First-principles data

Q: What does sX-LDA give for chalcostibite CuSbS2 (Pnma)?
A: The calculated E$_{g}$^dir is 1.476 eV.
In the lab, CuSbS2 (Pnma) shows a smallest direct gap of 1.45 eV (powder, diffuse reflectance).